DFT results

compound, space group, case, method, result, lab value
Tl9Tb, "Cmmm, No. 65", -, r2SCAN, ρ 11.55 g/cm³; DOS at E_F 0.475 per eV per atom, -
Sn2Rh, "I4/mcm, No. 140", -, r2SCAN, ρ 9.54 g/cm³; energy relative to competing phases 53 meV/atom; DOS at E_F 0.40 per eV per atom, Sn2Rh (CoGe2 type): density = 9.39 g/cm³ (low-temperature form)
HfH2Br2, P-4m2, -, optB86b-vdW, ρ 6.22 g/cm³, -
Pd2CaSi2, "I4/mmm, No. 139", (101) face, r2SCAN, E_surf 1.24 J/m2, -
AuLi3Te2, "Ibam, No. 72", -, r²SCAN+rVV10, magnetization M 0.00 μ_B/atom, -
ZnCuAsSe4, "I-4, No. 82", -, HSE06, theoretical E_g (direct) 1.27 eV, -
Nb2CP MAX phase, -, -, isotropic Eliashberg theory in PBEsol, superconducting transition temperature from isotropic Eliashberg theory 0.5 K, -
perovskite MgKF3, -, -, "a learned potential, at 300 K with vibrations, on a structure that the potential relaxed and DFT didn't", mean atomic volume at T = 300 K from a machine-learned force field with lattice vibrations 12.68 Å³ per atom, volume = 12.67 Å³/atom (diffraction)
InTaSe2, P-6m2, -, "r²SCAN+rVV10, from the optical spectrum", free-carrier plasma energy 3.55 eV, -
Rh6MoLi, "P-6m2, No. 187", -, time-dependent r²SCAN, main EELS peak energy (TDDFT) 29.1 eV, -
Al3Sc5, "P6_3/mcm, No. 193", -, r2SCAN, formation energy from the elements -0.34 eV/atom, -
Tl6Tm, "Fm-3m, No. 225", -, r2SCAN, average volume per atom 29.5 Å³ per atom, -
Zr3As, "Pnma, No. 62", -, r2SCAN, formation energy from the elements -0.80 eV/atom, -
Ba2PtH6, Fm-3m, -, linear response in r²SCAN, electron-phonon coupling strength 0.41, -
BeNaSb, "P6_3/mmc, No. 194", -, r2SCAN, ρ 3.68 g/cm³; energy relative to competing phases 3 meV/atom; crystal binding energy relative to isolated atoms 2.78 eV/atom, "density = 3.71 g/cm³ (Ni2In type, directly measured density)"
Li2RhAs, F-43m, -, r2SCAN, "⟨ε_2^inter⟩ (λ = 800–2500 nm) 13.6; volume-normalized absorption cross-section of a small spherical particle in water, averaged over λ = 700–1350 nm 8.1 μm² per μm³; volume-normalized absorption cross-section of a small spherical particle in water, averaged over λ = 400–700 nm 43.8 μm² per μm³", -